Measurements on unstrained C9H5N (P-1) find a volume of 11.28 Å³/atom (120 K, diffraction). Calculations on C9H5N (P-1) (+1.5% biaxial strain in the (001) plane) with r2SCAN+rVV10 yield a cell volume per atom of 10.9 Å³ per atom.
Calculations on TaTiNbW$_4$Cr (R$\bar{3}$m, #166) (100% unlike-species pairs, R$\bar{3}$m ordering) with MACE-MPA-0 (machine-learned potential) yield an enthalpy of formation of -0.01 eV per atom.
Calculations on Pb$_2$Zr$_3$O$_8$ (C2/m, #12) (+0.5% (010) biaxial strain) with HSE06+BSE yield a refractive index at λ = 589 nm from the Bethe–Salpeter equation of 2.299.
In experiments on BaS (rock salt, Fm-3m) at ambient pressure, the band gap is 3.8 eV (indirect). Calculations on B2 BaS (under 3 GPa pressure) with hybrid DFT (HSE06) yield a computed energy gap of 2.38 eV.
Calculations on ZrSc$_5$Ru$_8$In$_2$ (P2/m, #10) with MACE-MPA-0 (machine-learned potential) yield an arithmetic mean of the Voigt and Reuss shear moduli of 65.34 GPa, an isotropic Young's modulus in the Voigt–Reuss–Hill (VRH) scheme of 170.2 GPa, a Poisson's ratio (Voigt–Reuss–Hill average) of 0.302, an isotropic aggregate V$_P$ of 5.251 km/s, an aggregate shear-wave velocity V$_S$ of 2.796 km/s and a Debye temperature from elastic wave velocities of 363.0 K.
With MS2, we obtain for Nb$_6$Re (R$\bar{3}$, #148) a density of electronic states g(E) within roughly 0.2 eV on either side of the Fermi level of 0.953 states/eV per atom.
Calculations on A15 V3Sn (Pm-3n) (-0.5% biaxial strain in the (111) plane) with rev-vdW-DF2 (remark: doubtful: the average over energy may be far from the value at the Fermi level itself, and can even change the other way) yield a density of electronic states g(E) within roughly 0.2 eV on either side of the Fermi level of 1.636 states/eV per atom.
Calculations on Ca$_3$In$_2$As$_4$ (C2/m, #12) with PET-OMat-S (machine-learned potential) yield a lowest zone-center optical phonon frequency (negative if imaginary) of 29.03 cm^-1.
In experiments on unstrained In2Ge2O7 (C2/m), the band gap is 4.43 eV. With DFT-PBEsol, we obtain for monoclinic In$_2$Ge$_2$O$_7$ (-2.4% (100) biaxial strain) a computed lowest direct band-gap energy E$_{dir}$ of 2.041 eV.
With DFT-PBEsol, we obtain for YTeS (Cm, #8) (remark: doubtful) a static dielectric constant of 23.7.
With DFT-PBEsol, we obtain for Y$_3$GaSe$_4$S$_2$ (P1, #1) (+2.4% (001) biaxial strain) a cell volume per atom of 24.8 Å³ per atom.
With PBEsol+DMFT, we obtain for CaTi$_2$O$_4$ (Cmcm, #63) a largest local d moment surviving at long times in the paramagnet of 0.218 μB, a maximum instantaneous local moment of a d shell of 1.335 μB and an effective mass enhancement of 1.443.
With hybrid DFT (HSE06), we obtain for AgAu$_2$Al$_3$In (Amm2, #38) a density of electronic states g(E) within roughly 0.4 eV on either side of the Fermi level of 0.325 states/eV per atom.
With DFT (r2SCAN), we obtain for FePt2Ge (Fm-3m) a magnetic moment per atom of 0.87 μB/atom.
With rev-vdW-DF2, we obtain for RbAuH$_2$S$_2$ (Pm, #6) a cell volume per atom of 21.1 Å³ per atom.
With DFT-PBEsol, we obtain for Lu$_2$Mn$_2$O$_3$Se$_2$ (I4/mmm, #139) (keeping the Lu$_2$Fe$_2$O$_3$Se$_2$ lattice) a mean NN distance of 2.196 Å and a ⟨d⟩ from the Mn site to its 2 NNs of 1.899 Å.
Calculations on TiTa$_5$Ge$_3$ (R3, #146) (+1.6% (0001) biaxial strain) with PET-OMat-S (machine-learned potential) yield a cell volume per atom of 18.5 Å³ per atom.
Calculations on ordered W$_{0.75}$Mo$_{0.25}$O$_3$ (I4mm, #107) (-1.2% strain applied along the [100] axis) with DFT (r2SCAN) yield a median photon energy hν for optical transitions of 4.976 eV, an E$_{strained}$ − E$_{unstrained}$ of 3.268 meV atom⁻¹ and a σ$_{uniaxial}$ (tensile > 0) of -5.955 GPa.
With TPSSh, we obtain for KTlCdHfS4 (I222) a computed lowest direct band-gap energy E$_{dir}$ of 3.495 eV.
With DFT (r2SCAN), we obtain for AlB2P3 (P63mc) a lattice parameter along the a axis of 3.387 Å, a unit-cell edge length c of 17.37 Å, a volumetric mass density of 2.724 g cm⁻³ and a mean NN distance of 2.038 Å.
With BEEF-vdW, we obtain for NbIrCo (P6$_3$/mmc, #194) a cell volume per atom of 14.2 Å³ per atom.
With DFT (r2SCAN), we obtain for Pd$_2$NiSn$_4$ (C2/m, #12) a lattice parameter along the a axis of 13.04 Å, a b of 3.709 Å, a unit-cell edge length c of 6.647 Å, a volumetric mass density of 8.758 g cm⁻³, a mean NN distance of 2.621 Å and a lattice angle β of the conventional cell of 118.3 °.
Calculations on ordered Mg$_{0.5}$Zn$_{0.5}$Ag (P4/mmm, #123) with DFT (LDA) yield an enthalpy of formation of -0.17 eV per atom.
With DFT-PBEsol, we obtain for NbW2CoAl2 (Pmma) a lowest zone-center optical phonon frequency (negative if imaginary) of 24.46 cm^-1.